Simulation summary

- triclinic PbSnC2Si8 (#1): r²SCAN volume per atom 18.3 Å³ per atom
- hexagonal SnPtLa (#187), (11-20) plane strained biaxially by -3.6%: PET-MAD-S 1.6 (machine-learned potential) volume per atom 24.6 Å³ per atom; vs experiment: unstrained SnPtLa (Pnma): volume = 23.63 Å³/atom (diffraction)
- Heusler GaNi2Ti: MS-B86bl volume per atom 12.5 Å³ per atom; vs experiment: volume = 12.71 Å³/atom (diffraction)
- cubic BiRuTiLi (#216): PBEsol volume per atom 15.9 Å³ per atom
- MgHg6Se5Te2 (R3m), -2.4% biaxial strain in the (0001) plane: HSE06 volume per atom 29.9 Å³ per atom
- orthorhombic MgGeAs2 (#33): r²SCAN volume per atom 24.7 Å³ per atom
- orthorhombic CuIrZr (#63), P = 15 GPa: PBEsol volume per atom 15.0 Å³ per atom
- Li3N (Pm-3m), +2% uniaxial strain along [001]: WC volume per atom 15.0 Å³ per atom; vs experiment: unstrained Li3N (P6/mmm): volume = 11.36 Å³/atom (diffraction)
- KH2PO3S (Cm): PBEsol volume per atom 14.1 Å³ per atom; vs experiment: volume = 14.40 Å³/atom (293 K, diffraction)
- TiAlCo2 (P4/mmm): PBEsol volume per atom 12.0 Å³ per atom
- AlPt (Pmma): EAM (force field) volume per atom 15.3 Å³ per atom
- trigonal SnRu3Zr2 (#164): PBEsol volume per atom 16.6 Å³ per atom
- Sn2Ge9C (P3m1): r2SCAN+SOC volume per atom 23.0 Å³ per atom
- rhombohedral CuNaF6 (#166), P = 1.5 GPa: HSE06 volume per atom 12.2 Å³ per atom
- monoclinic NiCoV10 (#12): HSEsol volume per atom 12.1 Å³ per atom
- tetragonal Zn2SSe (#122), (110) plane strained biaxially by -0.5%: Stillinger-Weber (force field) volume per atom 21.4 Å³ per atom